AlYSi (space group I4<sub>1</sub>md, #109)
functional: PET-MAD-S 1.6 (machine-learned potential)
V/N: 20.5 Å³/atom
lab value: AlYSi (Cmcm): volume = 19.57 Å³/atom (diffraction)